With r2SCAN, we obtain for Hf1 N6 Ti4 V1 (space group P3m1) a volume of 9.7 Å^3/atom. With rVV10, we obtain for F1 I2 K1 Sn1 (space group P21/m) (+3% biaxial strain in the (001) plane) a calculated E_g (direct) of 2.200 eV. With PBEsol, we obtain for Ge2 Pb1 Te3 (space group Cm) (+2% biaxial strain in the (001) plane, other dimensions held) an energy relative to the unstrained structure of 5.936 meV per atom and an avg. in-plane stress (+ = tension) of 1.567 GPa. Calculations on MoAs2 (space group C2/m) (on the lattice of TaAs2) with r2SCAN yield a density of states within about 0.2 eV of the Fermi energy of 0.419 states/eV per atom. With HISS, we obtain for TiRhAl6 (space group P4/mmm) a density of states within about 0.2 eV of the Fermi energy of 0.208 states/eV per atom. Calculations on CaRhSi5 (space group P4/mmm) (on the lattice of CaRhAl5) with r2SCAN yield a density of states within about 0.2 eV of the Fermi energy of 0.293 states/eV per atom. Calculations on MgS2 (space group R-3m) with PBEsol (remark: doubtful: it relaxed to a cell whose proportions differ from the given one's by over 8%) yield a volume of 20.3 Å^3/atom. Calculations on Ti8Mo2NiPd (space group I4/mmm) with EAM (force field) (remark: doubtful: the cell is unstable against strain in DFT) yield a Hill-averaged shear modulus G_H of 47.77 GPa, a VRH Young's modulus of 128.5 GPa, a second-order elastic constant C11 of 233.7 GPa, a second-order elastic constant C12 of 64.84 GPa, a second-order elastic constant C13 of 125.5 GPa and a second-order elastic constant C33 of 150.4 GPa. With r2SCAN+rVV10, we obtain for LaCo2BGe (space group I4mm) a density of states within about 0.4 eV of the Fermi energy of 0.549 states/eV per atom. With revTPSS, we obtain for ordered AlSe0.5S0.5 (space group P2/m) a harmonic mean of the directional hole effective masses of 1.027 m0. With PET-OMAD-S (machine-learned potential), we obtain for C3 Ta3 Ti2 W1 (space group P3m1) a volume of 13.0 Å^3/atom. Calculations on B1 Cl1 Se1 (space group Amm2) (+1% uniaxial strain along [010]) with HSE06+D3 yield a lowest q = 0 optical phonon frequency ν_opt (minus sign if imaginary) of 55.10 1/cm. Calculations on Ag1 Ca1 Pd1 Y1 (space group F-43m) with HSE06 yield a second-order elastic constant C44 of 22.74 GPa, a ν_H of 0.328, a polycrystalline longitudinal sound velocity of 3.877 km s⁻¹, a speed of sound (shear waves, polycrystal) of 1.961 km s⁻¹ and a Θ_D (elastic) of 229.7 K. With HSE06, we obtain for Hg1 Se1 Sn1 (space group P3m1) a bulk modulus of 18 GPa. With WC, we obtain for Fe2Pt3Ni (space group C2/m) a magnetization M of 1.27 μB/atom. Calculations on Br1 H1 I1 Y1 (space group P63mc) with rVV10 yield an electron effective mass m* of 0.86 m0. As measured, Cl (Cmce) has a volume of 28.86 Å³/atom (113 K, diffraction). With LDA, we obtain for Cl (space group P21/c) a volume of 22.5 Å^3/atom. With optB86b-vdW, we obtain for S5 Sb4 (space group P21) (at 2 GPa) a calculated energy band gap of 1.08 eV. Calculations on Au2 Si2 Sr1 (space group I4/mmm) (on the lattice of SrCu2Si2) with r2SCAN yield a ρ_0λ along c of 12.09 10⁻¹⁶ Ω m². Calculations on Ni1 O6 S1 Sr1 (space group P312) with HSE06 yield a lowest q = 0 optical phonon frequency ν_opt (minus sign if imaginary) of 129.5 1/cm. With PBEsol+DMFT, we obtain for Hf1 Mn1 Rh1 Ru1 (space group F-43m) a largest persistent d-electron local moment in the paramagnet of 3.875 μB and a largest instantaneous d-electron local moment of 3.991 μB. With HSE06, we obtain for Ca2BiSb2 (space group Immm) (+1.2% biaxial strain in the (100) plane) a lowest q = 0 optical phonon frequency ν_opt (minus sign if imaginary) of 55.40 1/cm. With HSE06, we obtain for Cu1 P1 Ru1 (space group F-43m) a volume of 13.3 Å^3/atom. Calculations on Ru1 V2 (space group I4/mmm) with PBEsol yield a calculated energy band gap of 0.00 eV.